Computed values

Task: estimate the r2SCAN+rVV10 result for MnNbSe5 in P21/m (remark: the magnetic order is undecided).
Answer: maximum local magnetic moment 3.64 μB, magnetization 0.28 T, abs(P(E_F)) 61 % and energy gain of the FM state over the most stable alternative spin configuration -1 meV per magnetic atom

Q: What does DFT-HSE06 give for Ba3AgCr4(PO4)8 in P1?
A: The E_form is -2.31 eV atom⁻¹.

Task: estimate the DFT-r2SCAN result for CaHf3N4 in R-3m (face: (0 0 1)).
Answer: relative area of the {001} form in the equilibrium morphology 7 %

Q: What does r2SCAN+rVV10, with faces that a learned potential relaxed and DFT didn't give for chalcopyrite silver gallium selenide in I-42d?
A: The E_f (5 nm NP, from slabs relaxed by MLIP, not DFT) is -0.416 eV atom⁻¹.

Task: estimate the r2SCAN+rVV10 result for barium monogermanide in Pnma.
Answer: total magnetic moment per atom 0.00 Bohr magnetons per atom

Q: What does DFT-r2SCAN give for PbO in Fm-3m (no spin)?
A: The mean atomic volume is 17.7 A^3/atom.
As measured, PbO (P4/nmm) has a volume of 19.68 Å³/atom (77 K, diffraction).

Q: What does r2SCAN+U give for a (10-1) slab of Ba5Co4MnO14 in P21?
A: The surface energy is 0.94 J/m^2.

Task: estimate the DFT-r2SCAN result for Mg7Ga in P-3m1 (no spin).
Answer: mean atomic volume 21.4 A^3/atom

Q: What does a search for surface states (r2SCAN) give for CaSn(BO3)2 in R-3 (remark: may differ on a face or cut of like energy)?
A: The calculated extent of unoccupied surface states into the band gap is 0.23 eV, the calculated energy by which filled surface states extend into the bandgap is 0.33 eV and the calculated energy range of the band gap covered by surface states is 0.56 eV.

Task: estimate the DFT-HSE06 result for ilmenite-type manganese metastannate in R-3.
Answer: maximum local magnetic moment 4.22 μB, magnetization 0.00 T and energy gain of the FM state over the most stable alternative spin configuration -19 meV per magnetic atom

Task: estimate the DD-RSH-CAM with spin-orbit coupling result for BaGaAlSe4 in P4/nbm.
Answer: calculated E_g 3.41 eV

Q: What does DFT-r2SCAN give for a (001) slab of Ba4ZnSi3 in Amm2?
A: The surface energy is 0.28 J/m^2.

Task: estimate the HSE06+D3 result for germanium disulfide in P21/c.
Answer: calculated smallest valence-to-conduction band separation at the same k-point 3.59 eV, calculated band gap including spin-orbit coupling 3.30 eV, ρ 3.26 g cm⁻³ and E_hull (compound itself excluded from the hull) 10 meV atom⁻¹
In the lab, GeS2 (amorphous) shows an optical gap of 3.2 eV (298 K, approximate). In the lab, GeS2 (orthorhombic, Fdd2) shows a density of 2.942 g/cm³ (287 K).

Q: What does DFT-PBEsol give for UIrGa5 in P4/mmm?
A: The shear modulus μ is 80 GPa and the Young's modulus E is 197 GPa.

Q: What does r2SCAN+rVV10 give for Y6GaSe2S3 in C2/m?
A: The E_form is -1.99 eV atom⁻¹.

Task: estimate the r2SCAN+U result for MgFeTi4O10 in Amm2.
Answer: total magnetic moment per atom 0.00 Bohr magnetons per atom